{"formula": "orthorhombic niobium beryllium boride (Nb3Be2B2)", "sg": "Immm", "xc": "r2SCAN", "average volume per atom [A^3/atom]": 11.4}
{"formula": "orthorhombic Sc2YB2N3", "sg": "Cmmm", "xc": "PBEsol", "D_calc [g/cm3]": 4.61, "DOS at EF [per eV per atom]": 0.20}
{"formula": "monoclinic CrAuGeS4", "sg": "P2/m", "xc": "r2SCAN", "formation energy [eV atom⁻¹]": -0.53}
{"formula": "InSeI", "sg": "R3m", "xc": "HSE06+D3", "net magnetization [μB/atom]": 0.00}
{"formula": "NaCu2Si", "sg": "R-3m", "xc": "PBE", "D_calc [g/cm3]": 3.89, "E_compound − E_competing phases [meV/atom]": 0, "energy of cohesion [eV atom⁻¹]": 3.22, "DOS at EF [per eV per atom]": 0.33}
{"formula": "cubic perovskite lithium barium hydride", "xc": "r2SCAN", "⟨ħω_LO⟩ [meV]": 117}
{"formula": "gallium phosphide (GaP)", "xc": "at 0 K, r2SCAN", "largest component of the clamped Pockels tensor [pm/V]": 1.61, "maximum clamped electro-optic figure of merit n³r [pm/V]": 46.2, "largest clamped electro-optic figure of merit n³r/ε with ε along the field [pm/V]": 4.06}
{"formula": "rhombohedral sodium sulfide (Na8S3)", "sg": "R-3m", "xc": "PBEsol", "formation energy [eV atom⁻¹]": -0.83}
{"formula": "orthorhombic Cs2TeSe2", "sg": "Immm", "xc": "r2SCAN", "remark": "without LO-TO splitting", "highest optical phonon frequency at Γ [cm^-1]": 157}
{"formula": "monoclinic potassium niobium tungsten oxide (KNbWO6)", "sg": "Cc", "xc": "r2SCAN", "calculated min. direct gap [eV]": 3.75}
{"formula": "trigonal rubidium hexafluorogermanate", "xc": "HSE06", "average volume per atom [A^3/atom]": 16.4, "lab value": "volume = 15.61 Å³/atom (diffraction)"}
{"formula": "BaMg4Sb2Te2", "sg": "R-3m", "xc": "r2SCAN", "electron effective mass in the lightest direction [m0]": 0.32, "m*e along the heaviest axis [m0]": 1.13, "electron DOS mass [m0]": 1.33, "CB to CB+1 separation ΔE at the CBM k-point [eV]": 0.36, "smallest splitting between the lowest and next conduction bands near the conduction band minimum [eV]": 0.02, "minimum eigenvalue of the hole effective-mass tensor [m0]": 0.79}